{"formula": "Al12Pd", "sg": "Cmmm, orthorhombic", "case": "compare: mixture", "xc": "LDA", "DFT-LDA atomic volume [A^3/atom]": 16.10, "E_form calculated within the LDA [eV atom⁻¹]": -0.128}
{"formula": "N2TeTh2", "sg": "P-3m1, trigonal", "case": "compare: structure", "xc": "LDA", "DFT-LDA atomic volume [A^3/atom]": 20.92, "E_form calculated within the LDA [eV atom⁻¹]": -1.933, "observed": "N2TeTh2 (I4/mmm): volume 21.81 Å³/atom (diffraction)"}
{"formula": "LiSb2Te3Th4", "sg": "R-3m, rhombohedral", "case": "compare: mixture", "xc": "LDA", "DFT-LDA atomic volume [A^3/atom]": 29.44, "E_form calculated within the LDA [eV atom⁻¹]": -1.020}